Calculated properties

* W2IrCo in P4/mmm: DFT-PBEsol room-temperature resistivity 10 μΩ-cm
* ZrTiMoPd in F4̄3m: DFT-PBEsol room-temperature resistivity 12 μΩ-cm
* YScSe₂ in R3̄m: DFT-PBEsol room-temperature resistivity 38 μΩ-cm
* SrIn₂ in Imma: DFT-PBEsol room-temperature resistivity 38 μΩ-cm
* TiRhZn in P4mm: DFT-r2SCAN room-temperature resistivity 55 μΩ-cm
* Ru₂Cu in I4/mmm, same cell size and shape as Ru₂Pt: DFT-r2SCAN room-temperature resistivity 10 μΩ-cm
* CaLaSi₂ in Pmc2₁: DFT-PBEsol room-temperature resistivity 95 μΩ-cm
* IrCuMg₄ in P4/mmm: DFT-PBEsol room-temperature resistivity 6 μΩ-cm
* V₄AuSiC₂ in P6̄m2: DFT-PBEsol room-temperature resistivity 32 μΩ-cm
* PtCu2In in I-4m2: DFT-PBEsol room-temperature resistivity 7 μΩ-cm
* Be₅Pd in F4̄3m: DFT-r2SCAN room-temperature resistivity 23 μΩ-cm
* orthorhombic BaNi₂P₄: DFT-PBEsol room-temperature resistivity 23 μΩ-cm
* Sc4Ga2N in I4/mmm, on the lattice of Y4Ga2N: DFT-PBEsol (remark: doubtful) room-temperature resistivity 616 μΩ-cm
* Ta₃Mo in Fm3̄m: DFT-r2SCAN room-temperature resistivity 11 μΩ-cm
* Zr2NbMoC3 in R3m: DFT-PBEsol room-temperature resistivity 53 μΩ-cm
* Ta₂AgAl in I4/mmm: DFT-PBEsol room-temperature resistivity 15 μΩ-cm
* CdSc₂O in R3m: DFT-PBEsol room-temperature resistivity 51 μΩ-cm
* Hf₄InB₂P in P6̄m2: DFT-r2SCAN room-temperature resistivity 47 μΩ-cm
* Zr₄InB₂Se in P6̄m2, same cell size and shape as Zr₄InC₂Se: DFT-r2SCAN room-temperature resistivity 42 μΩ-cm
* SrMg₃La₂ in P4/mmm: DFT-PBEsol room-temperature resistivity 74 μΩ-cm
* WAl5 in R-3c: DFT-r2SCAN room-temperature resistivity 19 μΩ-cm
* Zr₂PdZn₃In₂ in P4̄m2, same cell size and shape as Zr₂PdCu₃In₂: DFT-r2SCAN room-temperature resistivity 81 μΩ-cm
* SrAuSi₃ in I4mm: DFT-PBEsol room-temperature resistivity 20 μΩ-cm
* PtCoO₂ in R3̄m, +2.25% [0001]/[112̄0] shear strain: DFT-r2SCAN room-temperature resistivity 3 μΩ-cm [measured: unstrained PtCoO2 (delafossite 3R, R-3m): resistivity 1.8 μΩ cm (single crystal, in the basal plane, 295 K, electrical transport)]